Computed values

formula  space group  system  experiment  functional  remark  result
Pb2Hg4Se3S3  P1  +3% biaxial strain in the (001) plane, other dimensions held  -  optB88-vdW  -  calculated lowest direct bandgap 1.240 eV
La2Zn3Al  Cm  -  -  PET-OMAD-S (machine-learned potential)  -  min. optical phonon freq. at Γ (imag. as negative) 63.41 1/cm
HfPtS₂Se₂  C2/m  -  -  LDA  -  mean atomic volume 20.8 Å³/atom
Ta5Mn  P4/mmm  -  -  LDA  -  D(E) averaged from about 0.2 eV below to about 0.2 eV above E_F 0.890 states/eV per atom
Li₂MgZnAs₂  P-4m2  -  -  DD-RSH-CAM  -  calculated band gap 1.83 eV
MgZr₃C  Pm-3m  -  -  r2SCAN  -  mass per unit volume 5.300 g cm⁻³; nearest-neighbor distance averaged over all atoms 2.489 Å; lattice parameter a 4.597 Å; average C-site bond length (6 nearest neighbors) 2.298 Å
Mo₈NbW  P-1  cell parameters taken from Mo₈CrW  -  HSE06  -  calculated band gap 0.00 eV
AlNbO4  P21212  -  AlNbO4 (C2/m): thermal conductivity 2 W/(m K) (polycrystal, 90.6% dense, 298 K, laser flash with DSC heat capacity)  PBEsol  -  min. optical phonon freq. at Γ (imag. as negative) 129.6 1/cm; mean electronic dielectric constant ε_∞ 5.521; average κ_L at 300 K 5.523 W/m-K; directionally averaged lattice thermal conductivity at 300 K without isotope scattering 5.524 W/m-K; static refractive index n(0) averaged over directions 2.350
CuNiGaAl  P4mm  cell parameters taken from PdNiGaAl  -  SCAN  -  calculated band gap 0.00 eV
Zn₂Cu₃Ge  R-3m  -  -  PET-OMat-S (machine-learned potential)  -  mean atomic volume 13.9 Å³/atom
α-As2Te3  C2/m  -4.5% uniaxial strain along [001]  unstrained As2Te3 (monoclinic, C2/m): band gap 1.0 eV (0 K)  HSE06+D3(BJ)  -  calculated band gap 0.47 eV
Ba₂CaB₂O₆  R-3m  -  Ba2CaB2O6 (C2/m): volume 13.76 Å³/atom (diffraction)  r2SCAN  -  mean atomic volume 13.8 Å³/atom
MnPtNi₄  Cmmm  ε = +1.5% along [100], all other strain components zero  -  r2SCAN  -  net magnetization 1.18 Bohr magnetons per atom
ZnCd₃S₄  P-43m  -  -  PET-OMAD-S (machine-learned potential)  -  average κ_L at 300 K 11.71 W/m-K; directionally averaged lattice thermal conductivity at 300 K without isotope scattering 12.30 W/m-K
anti-CdI2-type Ti2O  P-3m1  +1% uniaxial strain along [1-100]  -  GFN1-xTB (tight binding)  -  mean atomic volume 12.6 Å³/atom
Ir₄Ni₂AlIn₅  I4/mmm  -  -  HSE06  without LO-TO splitting  highest-frequency Γ mode without LO–TO splitting 279 1/cm